When YZn2Al3 in P6/mmm, no. 191 is calculated with DFT (r2SCAN), the average volume per atom is 17.9 Å³/atom. We ran DFT (LDA) on KRb2Cu3AsP in R3m, no. 160 and found that its average volume per atom is 23.7 Å³/atom. We ran mBEEF on Au3Ag in Fmmm, no. 69 and found that its average volume per atom is 17.0 Å³/atom. When La2RuPd in P4/mmm, no. 123 is calculated with DFT (LDA), the average volume per atom is 21.9 Å³/atom. We ran DFT (r2SCAN) on Mg2Cd3SeTe4 in R3m, no. 160 and found that its average volume per atom is 33.2 Å³/atom. We ran BEEF-vdW on MgZr2Ta in Cmmm, no. 65 and found that its average volume per atom is 21.7 Å³/atom. When TiW6Ga in Amm2, no. 38 is calculated with PET-OMat-S (machine-learned potential), the average volume per atom is 16.0 Å³/atom. We ran PET-OMAD-S (machine-learned potential) on In10PN in P2/m, no. 10 and found that its average volume per atom is 23.4 Å³/atom. Measurements on unstrained Ni3Fe (Pm-3m) find a volume of 11.14 Å³/atom (diffraction). We ran DFT (r2SCAN) on L12 Ni3Fe ([110] axis strained uniaxially by -3%) and found that its average volume per atom is 10.7 Å³/atom. Experiment gives CuInSe2 (I-42d) a volume of 24.29 Å³/atom (diffraction). We ran DFT (r2SCAN) on chalcopyrite copper indium diselenide and found that its average volume per atom is 24.6 Å³/atom. When Ti2RhC in P63/mmc, no. 194 is calculated with DFT (LDA), the average volume per atom is 12.1 Å³/atom. We ran DFT-PBEsol on Ba2Sr2CaO5 in Cm, no. 8 and found that its average volume per atom is 17.7 Å³/atom.